PBE0@PBE run on CdMg3O4 (space group Cm) finished: calculated band-gap energy = 4.21 eV
DFT (PBEsol) run on TiNbAlC (titanium niobium aluminum carbide) (space group P-6m2, no. 187), P-6m2 site ordering, fraction of unlike pairs = 0% finished: V/N = 14.0 Å3/atom
r2SCAN meta-GGA run on Nb6As5P (space group C2), +3% biaxial strain in the (001) plane finished: V/N = 18.3 Å3/atom
PET-OMat-S (machine-learned potential) run on CoPtGeSi (space group P21) finished: shear modulus (VRH average) = 48.97 GPa, Hill-averaged Young's modulus = 133.5 GPa, VRH Poisson's ratio = 0.363, polycrystalline longitudinal sound velocity = 4.650 km s⁻¹, polycrystalline transverse sound velocity = 2.158 km s⁻¹, Debye temperature Θ_D from the average sound velocity = 300.2 K
MACE-MPA-0 (machine-learned potential) run on Pd-Zn-Al compound PdZnAl (space group F-43m, no. 216) (remark: without LO-TO splitting) finished: ω_max(Γ) = 224 cm-1
DFT-LDA run on Ru-Ir-Co compound Ru3Ir2Co (space group C2/m, no. 12), (100) biaxial strain, ε = +0.5% finished: magnetic moment = 0.00 μ_B/atom
rigid-ion Morse (force field) run on cubic perovskite STO, pressure: 3 GPa finished: V/N = 11.9 Å3/atom [observed: SrTiO3 (Pm-3m) at ambient pressure: volume = 11.85 Å³/atom (diffraction)]
PET-OMAD-S+D3(BJ) (machine-learned potential) run on Al4TeSeS2 (space group P3m1, no. 156) (remark: without LO-TO splitting) finished: ω_max(Γ) = 469 cm-1
HSEsol run on Li2VO3 (lithium vanadium oxide) (space group Cc, no. 9) finished: maximum spin magnetic moment on a single atom = 0.817 μ_B
rigid-ion Morse (force field) run on ZrSi3O8 (space group P3), +0.8% uniaxial strain along [0001] finished: E_strain = 0.577 meV/atom, σ (uniaxial, tension positive) = 1.230 GPa
r2SCAN meta-GGA run on Pt-Hg compound Pt3Hg (space group Pm-3m, no. 221), (111) plane strained biaxially by +1.6%, remaining dimensions unchanged finished: lowest zone-center optical phonon frequency (negative if imaginary) = 84.33 cm-1
rVV10 run on tin(II) telluride (space group Pnma, no. 62) finished: shear modulus (VRH average) = 11.28 GPa, Hill-averaged Young's modulus = 29.23 GPa, VRH Poisson's ratio = 0.296 [observed: SnTe (Fm-3m): shear modulus = 20.8 GPa (isotropic average of measured elastic constants), Young's modulus = 51.2 GPa (ultrasonic pulse echo), Poisson's ratio = 0.267 (isotropic average of measured elastic constants)]